Calculated properties

SrPt2Cu3 [P6/mmm]
functional: DFT-PBEsol
remark: without LO-TO splitting
highest-frequency Γ mode without LO–TO splitting: 240 cm^-1

Al5P3Sb2 [R3m], on the lattice of Ga5P3Sb2
functional: DFT-PBEsol
remark: without LO-TO splitting
highest-frequency Γ mode without LO–TO splitting: 448 cm^-1

AuAg2Sn [I-4m2]
functional: PET-OMat-S (machine-learned potential)
remark: without LO-TO splitting
highest-frequency Γ mode without LO–TO splitting: 126 cm^-1

NiLiZn5 [P4/mmm]
functional: MACE-MPA-0 (machine-learned potential)
remark: without LO-TO splitting
highest-frequency Γ mode without LO–TO splitting: 340 cm^-1

tetragonal barium metatitanate [P4mm], under biaxial strain of -1.6% in the (110) plane
functional: DFT-r2SCAN
remark: without LO-TO splitting
highest-frequency Γ mode without LO–TO splitting: 533 cm^-1
observed: unstrained BaTiO3 (P4mm): highest zone-centre phonon = 519 cm⁻¹ (polycrystal, Raman)

Rh2PtCoAl4 [R-3m]
functional: DFT-PBEsol
remark: without LO-TO splitting
highest-frequency Γ mode without LO–TO splitting: 345 cm^-1

Na2POF5 [Imm2]
functional: SevenNet-0 (machine-learned potential)
remark: without LO-TO splitting
highest-frequency Γ mode without LO–TO splitting: 1069 cm^-1

AuPt2Zn [I-4m2], under biaxial strain of -2% in the (001) plane
functional: DFT-PBEsol
remark: without LO-TO splitting
highest-frequency Γ mode without LO–TO splitting: 182 cm^-1

SrCaMg4Si2Sn2 [Amm2], using the SrCaMg4Ga2Sn2 cell parameters
functional: DFT-r2SCAN
remark: without LO-TO splitting
highest-frequency Γ mode without LO–TO splitting: 302 cm^-1

In2Al2AsSb3 [P3m1]
functional: DFT-PBEsol
remark: without LO-TO splitting
highest-frequency Γ mode without LO–TO splitting: 341 cm^-1

Li3UO4 [I4/mmm]
functional: PET-OMat-S (machine-learned potential)
remark: without LO-TO splitting
highest-frequency Γ mode without LO–TO splitting: 592 cm^-1

Ca2InSbO6 [C2/m], under biaxial strain of +0.8% in the (100) plane
functional: DFT-r2SCAN
remark: without LO-TO splitting
highest-frequency Γ mode without LO–TO splitting: 733 cm^-1

Ga4GeBi2Se [I-42m]
functional: SevenNet-0 (machine-learned potential)
remark: without LO-TO splitting
highest-frequency Γ mode without LO–TO splitting: 209 cm^-1

InGa3P3Sb [P3m1], under an applied pressure of 1 GPa
functional: PET-OMat-S (machine-learned potential)
remark: without LO-TO splitting
highest-frequency Γ mode without LO–TO splitting: 356 cm^-1

hcp elemental barium, initial space group Cmcm
functional: DFT-PBEsol
remark: without LO-TO splitting
highest-frequency Γ mode without LO–TO splitting: 76 cm^-1

BeAg2GeTe3Se [P1], biaxially strained by +3% in the (001) plane, cell otherwise fixed
functional: PET-OMAD-S (machine-learned potential)
remark: without LO-TO splitting
highest-frequency Γ mode without LO–TO splitting: 426 cm^-1

ZnCd2Al3Bi3S3 [Cm]
functional: SevenNet-0 (machine-learned potential)
remark: without LO-TO splitting
highest-frequency Γ mode without LO–TO splitting: 421 cm^-1

CaLaAgSeTe2 [Cmcm]
functional: DFT-PBEsol
remark: without LO-TO splitting
highest-frequency Γ mode without LO–TO splitting: 160 cm^-1

Sn4Pb [I4/m]
functional: SOGGA
remark: without LO-TO splitting
highest-frequency Γ mode without LO–TO splitting: 87 cm^-1

Pt7Cu [Fm-3m]
functional: GFN1-xTB (tight binding)
remark: without LO-TO splitting
highest-frequency Γ mode without LO–TO splitting: 165 cm^-1

CdPb4S2Se3 [Imm2]
functional: DFT-r2SCAN
remark: without LO-TO splitting
highest-frequency Γ mode without LO–TO splitting: 234 cm^-1

PtSnS2Te2 [P3m1]
functional: r2SCAN+D3(BJ)
remark: without LO-TO splitting
highest-frequency Γ mode without LO–TO splitting: 307 cm^-1

Ba3MoO6 [C2/m], under biaxial strain of +2% in the (010) plane
functional: DFT-r2SCAN
remark: without LO-TO splitting
highest-frequency Γ mode without LO–TO splitting: 747 cm^-1

KCaSb [P4/nmm]
functional: PET-MAD-S 1.6 (machine-learned potential)
remark: without LO-TO splitting
highest-frequency Γ mode without LO–TO splitting: 204 cm^-1